Simulation summary

crystal & space group & case & functional & remark & top zone-centre optical mode [cm-1] & measured \\
\hline
B2 RuGa & Pm-3m & -1% biaxial strain in the (110) plane & DFT (PBEsol) & without LO-TO splitting & 241 & - \\
gamma-titanium aluminide & - & +3% biaxial strain parallel to (001), zero out-of-plane strain & DFT (PBEsol) & without LO-TO splitting & 283 & - \\
half-Heusler LiAlGe & - & - & DFT (PBEsol) & without LO-TO splitting & 338 & - \\
tetragonal Ta$_{2}$CuAl & P4/mmm, #123 & - & r2SCAN meta-GGA & without LO-TO splitting & 313 & - \\
NaI & Fm-3m & at 2 GPa & DFT (PBE) & without LO-TO splitting & 136 & NaI (Fm-3m): highest zone-centre phonon 115 cm⁻¹ (film, far-infrared transmission) \\
rhombohedral zinc silicon nitride & R3m, #160 & - & DFT (PBE) & without LO-TO splitting & 985 & - \\
rhombohedral zinc germanium nitride & R-3m, #166 & - & DFT (PBE) & without LO-TO splitting & 596 & ZnGeN2 (Pna21): highest zone-centre phonon 785.9 cm⁻¹ (single crystal, polarized micro-Raman) \\
tetragonal NbCo$_{2}$Ga & P4/mmm, #123 & - & DFT (PBEsol) & without LO-TO splitting & 258 & - \\